compound; space group; method; cell volume per atom [Å3/atom]; measured
orthorhombic perovskite barium plumbate; -; r2SCAN0; 15.3; volume 15.44 Å³/atom (diffraction)
AgAl3Sb2Te2; #115; DFT (r2SCAN); 30.1; -
Sc6ZnTe2; #189; DFT (r2SCAN); 22.3; -
Sr4Cu2O7; P21/c; r2SCAN+rVV10; 13.7; -
Al2Ge4O11; #2; r2SCAN+rVV10; 10.2; -
Ag2GeTe2Se; Imm2; DFT (r2SCAN); 29.3; -
La4In2O; I4/mmm; DFT (r2SCAN); 30.3; -
AgTaWO6; R3; r2SCAN+rVV10; 12.7; -
Ni4Al; I4/m; DFT (r2SCAN); 10.9; -
NbVW2; Immm; DFT (r2SCAN); 15.7; -
Zr4NiRu3; #229; DFT (r2SCAN); 17.1; -
RbLiHgTe2; I-4m2; r2SCAN+rVV10; 31.6; -
YPb3; Pm-3m; DFT (r2SCAN); 28.7; volume 28.05 Å³/atom (diffraction)
ZnWN2; #186; r2SCANh; 10.5; -
GeMoO4; Cmmm; hybrid DFT (HSE06); 10.1; -
Zr2Ta2C3; C2/m; DFT (r2SCAN); 13.7; -
HfNb2Mo; #216; DFT (r2SCAN); 18.1; -
Y3Bi2Se; #12; r2SCAN+rVV10; 28.6; -
Fe3B2; #127; DFT (r2SCAN); 8.8; -
CuGa2AsSe2; #119; DFT (r2SCAN); 22.1; -
Pb2Pa2O7; Cmmm; hybrid DFT (HSE06); 15.4; -
Mo2RuB2; Pnnm; DFT (r2SCAN); 11.0; -
CaCu5-type lanthanum pentanickel; #191; DFT (r2SCAN); 14.0; volume 14.46 Å³/atom (diffraction)
AuIn; P63/mmc; DFT (r2SCAN); 22.3; -